DFT results

PBEsol predicts that Pb2F3Cl (R3m) has a C33 of 65.07 GPa, a C44 of 9.75 GPa, a VRH Poisson's ratio of 0.355, a longitudinal sound speed in the polycrystalline material of 3.011 km s⁻¹, a transverse wave speed c_T in a polycrystalline solid of 1.428 km s⁻¹ and a θ_D from elastic constants of 174.6 K.
PBEsol predicts that ordered CdSn0.5Ge0.5O3 (No. 146) has a C33 of 198.3 GPa, a C44 of 77.25 GPa and a directionally averaged hole effective mass (harmonic mean) of 1.976 mₑ.
PBE predicts that ordered Ga0.5Al0.5P (No. 160) has a C33 of 163.1 GPa, a C44 of 43.42 GPa, a VRH Poisson's ratio of 0.245, a calculated Vickers hardness (empirical relation) of 7.428 GPa, a longitudinal sound speed in the polycrystalline material of 6.789 km s⁻¹ and a transverse wave speed c_T in a polycrystalline solid of 3.947 km s⁻¹.
GFN1-xTB (tight binding) predicts that MoSSe (No. 187) (remark: doubtful: it relaxed to a cell whose proportions differ from the given one's by over 8%) has a C33 of 79.48 GPa, a C44 of 6.81 GPa and a VRH Poisson's ratio of 0.293.
r2SCAN gives CuAu-I ordered In0.5Ga0.5As a C33 of 99.04 GPa, a C44 of 46.40 GPa, a VRH Poisson's ratio of 0.262, a calculated Vickers hardness (empirical relation) of 5.461 GPa, a longitudinal sound speed in the polycrystalline material of 4.542 km s⁻¹ and a transverse wave speed c_T in a polycrystalline solid of 2.579 km s⁻¹.
Measurements on MgN2Si (Pna21) find a Poisson's ratio of 0.237 (ceramic), a longitudinal speed of sound of 10.33 km/s (polycrystal), a transverse speed of sound of 5.99 km/s (polycrystal) and a Debye temperature of 900 K (polycrystal, from elastic constants). LDA gives MgN2Si (No. 156) a C33 of 334.6 GPa, a C44 of 57.64 GPa, a VRH Poisson's ratio of 0.277, a longitudinal sound speed in the polycrystalline material of 9.354 km s⁻¹, a transverse wave speed c_T in a polycrystalline solid of 5.191 km s⁻¹ and a θ_D from elastic constants of 781.6 K.
PBE+D3(BJ) predicts that Mg2PCl (R3m) has a C33 of 32.89 GPa, a C44 of 10.45 GPa, a VRH Poisson's ratio of 0.357, a longitudinal sound speed in the polycrystalline material of 5.025 km s⁻¹, a transverse wave speed c_T in a polycrystalline solid of 2.372 km s⁻¹ and a θ_D from elastic constants of 271.9 K.
Experimentally, CdS (P63mc) has a C33 of 93.8 GPa (wurtzite, 300 K), a C44 of 15 GPa (greenockite, 298 K), a Poisson's ratio of 0.364 (isotropic average of measured elastic constants), a longitudinal speed of sound of 4.25 km/s (single crystal, low temperature, resonant Brillouin scattering), a transverse speed of sound of 1800 m/s (hexagonal, class 6mm, piezoelectrically stiffened shear mode v4D) and a Debye temperature of 219 K. PBE predicts that wurtzite CdS has a C33 of 86.72 GPa, a C44 of 14.87 GPa, a VRH Poisson's ratio of 0.356, a longitudinal sound speed in the polycrystalline material of 4.090 km s⁻¹, a transverse wave speed c_T in a polycrystalline solid of 1.935 km s⁻¹ and a θ_D from elastic constants of 218.5 K.
PBEsol gives In2N3Sc (No. 156) a C33 of 231.1 GPa and a C44 of 38.53 GPa.
PBE+D3(BJ) gives SSeW (No. 164) a C33 of 66.75 GPa, a C44 of 21.65 GPa and a VRH Poisson's ratio of 0.197.
PBE+D3(BJ) gives ordered ZnSe0.5Te0.5 (No. 156) a C33 of 87.23 GPa, a C44 of 9.78 GPa, a VRH Poisson's ratio of 0.391, a longitudinal sound speed in the polycrystalline material of 3.490 km s⁻¹, a transverse wave speed c_T in a polycrystalline solid of 1.474 km s⁻¹ and a θ_D from elastic constants of 167.2 K.
optB88-vdW gives 2H-WTe2 (P63/mmc) a C33 of 40.67 GPa, a C44 of 13.95 GPa and a VRH Poisson's ratio of 0.212.
Experimentally, Ag (Fm-3m) has a Poisson's ratio of 0.36 (polycrystalline average), a longitudinal speed of sound of 3.6 km/s (approximate), a transverse speed of sound of 1590 m/s, or 1.59 km/s (from measured elastic properties) and a Debye temperature of 214 K (from elastic constants, from room-temperature elastic data). LDA gives hcp Ag (P63/mmc) a C33 of 211.8 GPa, a C44 of 30.04 GPa, a VRH Poisson's ratio of 0.367, a longitudinal sound speed in the polycrystalline material of 4.127 km s⁻¹, a transverse wave speed c_T in a polycrystalline solid of 1.891 km s⁻¹ and a θ_D from elastic constants of 250.1 K.
PBE gives GdLuO3 (P3m1) a C33 of 172.1 GPa, a C44 of 74.86 GPa, a maximum spin magnetic moment on a single atom of 6.767 μB, a VRH Poisson's ratio of 0.384, a longitudinal sound speed in the polycrystalline material of 4.511 km s⁻¹ and a transverse wave speed c_T in a polycrystalline solid of 1.958 km s⁻¹.
Experiment gives unstrained AgInS2 (chalcopyrite, I-42d) a Debye temperature of 201 K. PBE predicts that AgInS2 (No. 122) (cell parameters taken from AgInSe2) has a C33 of 41.11 GPa, a C44 of 22.81 GPa, a VRH Poisson's ratio of 0.227, a longitudinal sound speed in the polycrystalline material of 3.307 km s⁻¹, a transverse wave speed c_T in a polycrystalline solid of 1.965 km s⁻¹ and a θ_D from elastic constants of 210.9 K.
PBE+D3(BJ) gives BiF5 (No. 87) a C33 of 187.3 GPa, a C44 of 8.79 GPa and a VRH Poisson's ratio of 0.209.
LDA gives MoSTe (R3m) a C33 of 75.76 GPa, a C44 of 25.73 GPa and a VRH Poisson's ratio of 0.236.
PBEsol gives ordered Sc0.75Ga0.25N (No. 166) (cell parameters taken from Sc3InN4) a C33 of 363.4 GPa and a C44 of 65.56 GPa.
PBEsol gives InTeTh (No. 129) a C33 of 91.45 GPa, a C44 of 35.70 GPa, a VRH Poisson's ratio of 0.294, a longitudinal sound speed in the polycrystalline material of 3.643 km s⁻¹, a transverse wave speed c_T in a polycrystalline solid of 1.968 km s⁻¹ and a θ_D from elastic constants of 214.2 K.
PBEsol gives N4Sn3 (No. 159) a C33 of 184.9 GPa and a C44 of 42.39 GPa.
optB88-vdW gives GaInNSb (No. 160) a C33 of 110.3 GPa and a C44 of 18.24 GPa.
PBE+D3 gives ordered Cd0.5Hg0.5S0.5Se0.5 (No. 156) a C33 of 86.69 GPa, a C44 of 9.94 GPa, a VRH Poisson's ratio of 0.409, a longitudinal sound speed in the polycrystalline material of 3.473 km s⁻¹, a transverse wave speed c_T in a polycrystalline solid of 1.365 km s⁻¹ and a θ_D from elastic constants of 154.1 K.
Experimentally, AgGaTe2 (I-42d) has a longitudinal speed of sound of 2.99 km/s and a Debye temperature of 212 K (chalcopyrite). PBEsol gives chalcopyrite AgGaTe2 a C33 of 61.97 GPa, a C44 of 24.37 GPa, a VRH Poisson's ratio of 0.336, a longitudinal sound speed in the polycrystalline material of 3.489 km s⁻¹, a transverse wave speed c_T in a polycrystalline solid of 1.734 km s⁻¹ and a θ_D from elastic constants of 186.8 K.
r2SCAN predicts that InN3Sc2 (No. 123) has a C33 of 338.8 GPa, a C44 of 150.4 GPa, a VRH Poisson's ratio of 0.223, a longitudinal sound speed in the polycrystalline material of 8.177 km s⁻¹, a transverse wave speed c_T in a polycrystalline solid of 4.882 km s⁻¹ and a θ_D from elastic constants of 706.1 K.